DFT results

- Zr3Hf5Si8 (Pmm2), at 2 GPa: r²SCAN average volume per atom 18 Å^3/atom
- Ti2Hf3Nb2C7 (Imm2): rSCAN near-Fermi-level density of states (DOS, window half-width ≈ 0.4 eV) 0.225 states/eV per atom
- GaS, 2D form, +1.5% biaxial strain in its plane: PBE0@PBE theoretical minimum vertical band gap 3.744 eV
- monoclinic AuCl4In (C2/m), at 0.5 GPa: PBE+D3(BJ) a-axis lattice constant 11.51 Å, b-axis length 3.790 Å, length of lattice vector c 6.955 Å, density 5.046 g/cc, mean nearest-neighbor separation 2.561 Å, shortest Au–neighbor distance in the first coordination shell 2.673 Å
- monoclinic O3SeSr (P21/m): PET-MAD-S 1.6 (machine-learned potential) G_H 28.96 GPa, Young's modulus (Voigt–Reuss–Hill average) 74.56 GPa, Poisson's ratio (Voigt–Reuss–Hill average) 0.287, longitudinal wave velocity of the polycrystalline aggregate 4.566 km s⁻¹, aggregate shear-wave velocity V_S 2.495 km s⁻¹, Debye characteristic temperature from elastic data 333.6 K
- monoclinic Co3NiRuSi10 (Cm), -1% uniaxial strain along [010]: r²SCAN a-axis lattice constant 12.64 Å, b-axis length 3.729 Å, length of lattice vector c 9.381 Å, density 5.258 g/cc, mean nearest-neighbor separation 2.302 Å, shortest Ru–neighbor distance in the first coordination shell 2.411 Å
- CaF2-type Ga2Pt: PBE near-Fermi-level density of states (DOS, window half-width ≈ 0.2 eV) 0.382 states/eV per atom, mean Fermi velocity ⟨v_F⟩ 10.54 10⁵ m/s
- rhombohedral C2Si3 (R3m): GFN1-xTB (tight binding) average volume per atom 13 Å^3/atom
- orthorhombic CsGdMgS3 (Cmcm): PBE+U formation enthalpy -1.9 eV atom⁻¹
- MgZn3O4 (P3m1), -3.6% biaxial strain in the (11-20) plane: HSE06@PBE theoretical minimum vertical band gap 2.876 eV; vs expt.: Mg0.25Zn0.75O (alloy, wurtzite, P63mc): band gap 3.8 eV (film, 300 K, optical absorption)
- trigonal Hg2Mg2S3Se (P3m1): PET-OMat-S (machine-learned potential) lowest optical phonon frequency at Γ (imaginary shown as negative) 16.03 1/cm
- SnBi4Te7 (P-3m1), -0.75% biaxial strain in the (0001) plane: GFN1-xTB (tight binding) energy relative to the unstrained structure 0.526 meV per atom, average of the two in-plane principal stresses (tension taken as positive) -0.387 GPa
- Sr3Ti2SnO9 (P-3m1): MACE-MPA-0 (machine-learned potential) G_H 95.80 GPa, Young's modulus (Voigt–Reuss–Hill average) 239.9 GPa, Poisson's ratio (Voigt–Reuss–Hill average) 0.252, longitudinal wave velocity of the polycrystalline aggregate 7.315 km s⁻¹, aggregate shear-wave velocity V_S 4.212 km s⁻¹, Debye characteristic temperature from elastic data 596.3 K
- trigonal Br2Cr (P-3m1), at 3 GPa: r2SCAN+rVV10 near-Fermi-level density of states (DOS, window half-width ≈ 0.2 eV) 1.122 states/eV per atom, mean Fermi velocity ⟨v_F⟩ 1.693 10⁵ m/s, near-E_F spin polarization 100 %, highest spin moment of any atom 3.643 Bohr magnetons
- PtSe2, sheet: SevenNet-0 (machine-learned potential) lowest optical phonon frequency at Γ (imaginary shown as negative) 112.8 1/cm
- rocksalt ClCs, -2% uniaxial strain along [110]: r²SCAN theoretical bandgap energy 5.5 eV; vs expt.: unstrained ClCs (Pm-3m): band gap 8.2 eV
- HgCuAs (P4/nmm), at 1.5 GPa: PET-OMAD-S (machine-learned potential) average volume per atom 18 Å^3/atom
- tetragonal ClPZr (P-4m2), at 2 GPa: PBEsol effective mass of electrons 0.19 m0
- trigonal S2Te2VW (P3m1): rVV10 N(E_F) 0.313 states/eV per atom, near-E_F spin polarization -74.21 %, highest spin moment of any atom 0.666 Bohr magnetons
- tetragonal Fe4Pd (I4/mmm): revPBE total magnetic moment per atom 2.3 μB per atom
- Al3P2As (P3m1), +1% uniaxial strain along [0001], other dimensions held: PBE+D3(BJ) energy relative to the unstrained structure 1.062 meV per atom, uniaxial stress (tension positive) 1.605 GPa
- monoclinic Cu3Ni3Sn2 (Pm), -1.5% uniaxial strain along [001]: RPBE near-Fermi-level density of states (DOS, window half-width ≈ 0.2 eV) 0.510 states/eV per atom
- Sc2Se2Te, 2D form, +3.6% biaxial strain in its plane: PBEsol lowest optical phonon frequency at Γ (imaginary shown as negative) 57.89 1/cm
- CsCl-type LaZn: AM05 average volume per atom 25 Å^3/atom; vs expt.: volume 26.37 Å³/atom (diffraction)
- LaNbO4 (P21): PBE (remark: doubtful: it includes the strain energy of another functional's geometry) formation enthalpy -3.0 eV atom⁻¹
- Cu2ZnSnSe4 (I-42m), -1.6% biaxial strain in the (001) plane: PBEsol energy relative to the unstrained structure 2.784 meV per atom, average of the two in-plane principal stresses (tension taken as positive) -1.191 GPa
- CdTi2SnO6 (R3), +5.4% shear strain between [0001] and [11-20]: PBEsol mean nearest-neighbor separation 1.957 Å, shortest Ti–neighbor distance in the first coordination shell 1.875 Å, d_max from Ti to its first coordination shell 2.117 Å
- cubic Mo2NbTi (Fm-3m): MACE-MPA-0 (machine-learned potential) (remark: without LO-TO splitting) maximum zone-center phonon frequency (no LO-TO splitting) 239 1/cm
- monoclinic PSe3Sn (P21/c), -3% uniaxial strain along [100], other dimensions held: LDA (remark: doubtful: the k-points may have missed a band edge, or a crossing of bands) effective mass of electrons 0.43 m0
- tetragonal LaOPZn (P4/nmm), -1% biaxial strain in the (100) plane: PET-OMAD-S (machine-learned potential) lowest optical phonon frequency at Γ (imaginary shown as negative) 47.14 1/cm
- hexagonal CO2 (P6222): PBE energy relative to the P41212 phase 235.8 meV per atom
- TiSe2 (P-3m1), on the lattice of SnSe2: LDA mean Fermi velocity ⟨v_F⟩ 2.095 10⁵ m/s